CdBaK2As2 in No. 26 was studied in r2SCAN+rVV10 shifted to the HSE06 gap, where its refractive index in the long-wavelength limit equals 2.96, its ε_inf equals 8.78, its refractive index at 589 nm equals 3.49, its double refraction at long wavelengths equals 0.149, its birefringence at 589 nm equals 0.398 and its energy at which direct absorption first reaches 1 per micrometre equals 0.91 eV.

Within r2SCAN, CoCr3V4 in No. 47 is found to have a per-atom electron population of the occupied V(3d) states of 3.9, a band center ε_3d − EF of occupied V states of -1.90 eV, a per-atom electron population of the occupied Cr(3d) states of 5.2, a band center ε_3d − EF of occupied Cr states of -1.77 eV, a per-atom electron population of the occupied Co(3d) states of 7.7 and a band center ε_3d − EF of occupied Co states of -2.92 eV.

Within r2SCAN+rVV10, PdC4N2H6Br2 in No. 14 is found to have a splitting of the top two valence bands of 0.00 eV.

Within r2SCAN, Sr2Ag3AlGe4 in P-4m2 is found to have an absorptive part of the interband relative permittivity at 3 eV of 15 and an absorptive part of the interband relative permittivity at 5 eV of 6.7.

Within r2SCAN, Ru5NbY2B2 in No. 127 is found to have an EFG tensor eigenvalue Vzz for B of 0.09 ×10²¹ V/m², a ηQ(B) of 0.50, a magnitude of the B quadrupole coupling constant of 0.089 MHz and a frequency of the uppermost B NQR line of 0.046 MHz.

Ga7Ag5Sr in No. 44 was studied in r2SCAN, where its density of states at the Fermi energy equals 0.27 per eV per atom.

Within r2SCAN, barite-type BeBaF4 is found to have a computed Eg of 8.70 eV.

When AlSeCl7 (P1) is measured, the volume is 28.02 Å³/atom (diffraction). Within r2SCAN+rVV10, AlSeCl7 in No. 1 is found to have an atomic volume of 26.4 Å³/atom.

Within r2SCAN + spin-orbit coupling, CuVSb in No. 129 is found to have a magnetic anisotropy energy density of 0.36 MJ/m³ and a magnetocrystalline energy of 0.11 meV per magnetic atom.

Pd9InAl2 in P4/mmm was studied in r2SCAN, where its absorptive part of the interband relative permittivity at 3 eV equals 12 and its absorptive part of the interband relative permittivity at 5 eV equals 5.7.

PdCo in No. 51 was studied in r2SCAN, where its real part of the dielectric function at 633 nm equals -11 and its ε2 at 633 nm equals 25.

Within r2SCAN, MgZnZrO4 in Imma is found to have an energy above the hull (EAH) of 77 meV per atom, a cohesive energy (E_coh) of 5.73 eV per atom and a calculated density of 4.95 g/cm^3.